Simulation summary

Q: What does an optimally tuned hybrid (PBE-based) give for AlGeO3 [P-31m]?
A: The tuned SR EXX fraction is 31.3 % and the mean-square spread of the Wannier orbital chosen for optimal tuning is 0.85 Å².

Task: estimate the DFT-r2SCAN result for C49 HfSi2 [Cmcm].
Answer: ρ_calc 8.03 g/cm3, ΔE vs. competing phases 10 meV atom⁻¹, cohesive energy per atom 5.79 eV atom⁻¹ and N(EF) 0.21 per eV per atom
As measured, it has a density of 8.03 g/cm³ (theoretical density).

Task: estimate the Meep, on r2SCAN result for MgAg4In [C2/m].
Answer: image contrast of the mask's dense lines 95.7 % and mask-induced best-focus difference between two pitches 14.9 nm

Q: What does DFT-r2SCAN give for FeAlO3 [R-3]?
A: The volume per atom is 9.4 Å3/atom.
In the lab, FeAlO3 (Pna21) shows a volume of 9.82 Å³/atom (30 K, diffraction).

Q: What does anisotropic Eliashberg theory in r2SCAN give for Sc6O5 [C2/m]?
A: The anisotropic Eliashberg Tc (r2SCAN) is 9.2 K.

Task: estimate the DFT-r2SCAN result for a (010)-oriented Na3MoN3 surface [Cc].
Answer: surface energy 0.68 J m-2

Task: estimate the DFT-r2SCAN result for Nd4Al2O9 [P2_1/c] (remark: 4f moments left out).
Answer: net magnetization 0.00 μB per atom

Q: What does DFT-r2SCAN give for Mg3Au2Zn [P-3m1]?
A: The intermediate-to-maximum principal plasma frequency ratio is 1, the fraction of incident solar radiation absorbed by a flat surface is 14 %, the luminous transmittance in daylight (10 nm film) is 22 %, the localized surface plasmon resonance quality factor −ε1/ε2 at 633 nm is 2.11, the spectral reflectance at 633 nm is 86 % and the reflectance contrast between polarisations at 633 nm is 2 points.